Simulation summary

formula & functional & largest thermodynamic driving force for aqueous decomposition at pH 2 over the 0.9 to 1.5 V potential window [eV per atom] \\
\hline
rutile cobalt(IV) oxide & a Pourbaix diagram (r2SCAN, with tabulated energies of ions and oxides) & 0.56 \\